Computed values

Within r2SCAN+rVV10, CuTeSeCl in P21/c is found to have a volume of 25 Å³ per atom.
PbTe2 in I4/mcm was studied in GGA-PBEsol, where its volume equals 32 Å³ per atom.
calcium pyrotantalate in P21/c was studied in r²SCAN, where its volume equals 15 Å³ per atom. Experimentally, Ca2Ta2O7 (Fd-3m) has a volume of 12.67 Å³/atom (diffraction).
Ba8BeSn7O16 in P1 was studied in r2SCANh, where its volume equals 19 Å³ per atom.
InSr4O5 in I4 was studied in r²SCAN, where its volume equals 17 Å³ per atom.
Within r2SCAN+rVV10, Zr2AsTe2 in R-3m is found to have a volume of 26 Å³ per atom.
Within r²SCAN, Ca2Si5N8 in Cc is found to have a volume of 12 Å³ per atom.
Cu2InAlSeS3 in P1 was studied in r2SCAN+rVV10, where its volume equals 20 Å³ per atom.